Computed values

Li2ZnBr4 in P-42m by PBEsol → atomic volume 26.6 A^3/atom [measured: Li2ZnBr4 (Pnma): volume 24.79 Å³/atom (diffraction)]
Ru2Ge3 in P-4c2, at 3 GPa by HSE06 → calculated minimum vertical band gap 0.756 eV [measured: Ru2Ge3 (tetragonal (high-temperature), P-4c2) at ambient pressure: band gap 0.34 eV (high-temperature phase, from resistivity, resistivity vs temperature)]
K₅H₄F in C2/m by HSE06 → ⟨d⟩ from the K site to its 6 NNs 2.800 Å
CsBaSb in P4/nmm by LDA → calculated Eg 0.77 eV
Ca2RhPt3 in R-3m, +2.25% shear strain between [1-100] and [0001] by PBEsol → lowest zone-centre optic mode frequency (negative when imaginary) 78.66 cm-1
Heusler FeCo₂Ga, +1.5% strain along the [111] axis, no transverse cell relaxation by r2SCAN → lowest zone-centre optic mode frequency (negative when imaginary) 212.4 cm-1
YRu₂Sb₂ in I4/mmm by WC+SOC → calculated Eg 0.00 eV
InGeBiS in P3m1 by rev-vdW-DF2 (remark: without LO-TO splitting) → highest optical phonon frequency at Γ 238 cm-1